Computed values

When rhombohedral CdCl2 (cadmium chloride) (No. 166) (fixed CdBr2 cell) is calculated with rev-vdW-DF2, the incompressibility is 6 GPa. We ran DFT (LDA) on trigonal SnPb2SeTe2 (No. 164) (remark: doubtful: the gap is so narrow that the bands may be inverted) and found that its hole effective mass (harmonic mean over directions) is 0.095 m₀. We ran DFT-PBEsol on trigonal ordered WSe0.25Te1.75 (No. 156) and found that its hole effective mass (harmonic mean over directions) is 1.341 m₀. When InAlS3 (R-3c) is calculated with HSE06@PBE, the theoretical direct band gap is 2.294 eV. We ran PBE+U on an atomically thin sheet of Cr4S3OBr4 (in-plane strain: +0.5%, biaxial) (remark: doubtful) and found that its VBM depth below vacuum is 6.39 eV. When tetragonal ordered Zn0.8Hg0.2S (No. 119) is calculated with MACE-MPA-0 (machine-learned potential), the V/N is 21.5 Å³ per atom. We ran DFT-PBEsol on SnSi6Ge7 (R3m) (+1% uniaxial strain along [0001]) and found that its V/N is 22.3 Å³ per atom. We ran DFT-PBEsol on tetragonal Sr2ZrRuO6 (strontium zirconium ruthenium oxide) (No. 87) and found that its V/N is 12.8 Å³ per atom. We ran DFT-PBE on an atomically thin sheet of Li3ScGa2S6 (lithium scandium gallium sulfide) (fixed Li3AlGa2S6 cell) and found that its VBM depth below vacuum is 7.09 eV. We ran HSE06@PBE on HfZrSi2O8 (I-4) and found that its theoretical bandgap energy is 6.52 eV. We ran PET-MAD-S 1.6 (machine-learned potential) on monoclinic ordered PbS0.5Se0.5 (No. 10) (+2% biaxial strain parallel to (010)) and found that its ΔE vs. the undeformed cell is 6.034 meV atom⁻¹ and its ⟨σ∥⟩ (tension positive) is 1.657 GPa. When an atomically thin sheet of SnSSe (+2.4% uniaxial strain along the shortest lattice vector) is calculated with optB88-vdW, the average electron effective mass is 0.37 m₀. When GaAlAsBi (I212121) (+2% biaxial strain in the (001) plane) is calculated with DFT-r2SCAN, the maximum first-shell Al–neighbour separation r_max is 2.748 Å and the out-of-plane strain ε⊥ for the (001) orientation is -1.892 %. When orthorhombic ordered AlAs0.5Sb0.5 (No. 31) is calculated with GLLB-SC, the theoretical bandgap energy is 1.56 eV. When cubic ordered BaHf0.5Zr0.5O3 (No. 225) (+1% biaxial strain parallel to (001)) is calculated with PET-OMat-S (machine-learned potential), the ΔE vs. the undeformed cell is 3.028 meV atom⁻¹ and the ⟨σ∥⟩ (tension positive) is 3.157 GPa. In experiments on CsSnI3 (Pm-3m), a = 6.219 Å (α, cubic perovskite, high-temperature phase, stable above 426 K). We ran DFT-PBEsol on cubic CsSnI3 (No. 221) and found that its a-axis lattice constant is 6.161 Å, its ρ_calc is 4.489 g cm⁻³ and its mean NN distance is 3.336 Å. When FeNi3B4 (Cm) is calculated with DFT-PBE, the theoretical bandgap energy is 0.00 eV. We ran DFT (LDA) on an atomically thin sheet of PbTiSe3 (lead titanium selenide) (remark: doubtful) and found that its vacuum work function is 5.73 eV. We ran r2SCAN+rVV10 on rhombohedral ordered FeCo2In0.5Al0.5 (No. 166) (+3.6% biaxial strain in (0001), no Poisson relaxation) and found that its max. atomic spin moment ms is 3.016 μ_B. We ran DFT-HSE06 on rhombohedral LiLa2FeO6 (lithium lanthanum iron oxide) (No. 148) (+2.4% biaxial strain in (0001), no Poisson relaxation) and found that its max. atomic spin moment ms is 2.657 μ_B. As measured, PbSe (Fm-3m) has a volume of 28.71 Å³/atom (diffraction). We ran DFT-PBEsol on rock-salt PbSe (Fm-3m) and found that its V/N is 28.3 Å³ per atom. We ran DFT-PBEsol on TiSi (Cmmm) (+1.12% shear strain between [010] and [001]) and found that its DOS within ~0.2 eV of EF is 0.562 states/eV per atom, its average band velocity magnitude at EF is 4.433 10⁵ m/s, its ΔE vs. the undeformed cell is 0.005 meV atom⁻¹ and its shear stress τ is 0.068 GPa. When trigonal ordered Cd0.75Zn0.25Se (No. 156) is calculated with rev-vdW-DF2, the V/N is 28.1 Å³ per atom. Experiment gives BP (F-43m) at ambient pressure a volume of 11.68 Å³/atom (diffraction). When wurtzite BP (No. 186) (P = 5 GPa) is calculated with DFT-r2SCAN, the V/N is 11.4 Å³ per atom.